When FeB-type TiSi [Pnma] is calculated with PBEsol, the volume per atom is 14.5 Å3/atom.
We ran PBE on face-centered cubic Li and found that its volume per atom is 20.2 Å3/atom. As measured, it has a volume of 21.35 Å³/atom (diffraction).
When BiNaSe₂ [Fd3̄m, no. 227] is calculated with PBE, the volume per atom is 27.5 Å3/atom.
We ran PET-OMat-S (machine-learned potential) on 3R-CaSi2 [R-3m] and found that its volume per atom is 22.6 Å3/atom. As measured, CaSi2 (P-3m1) has a volume of 22.25 Å³/atom (diffraction).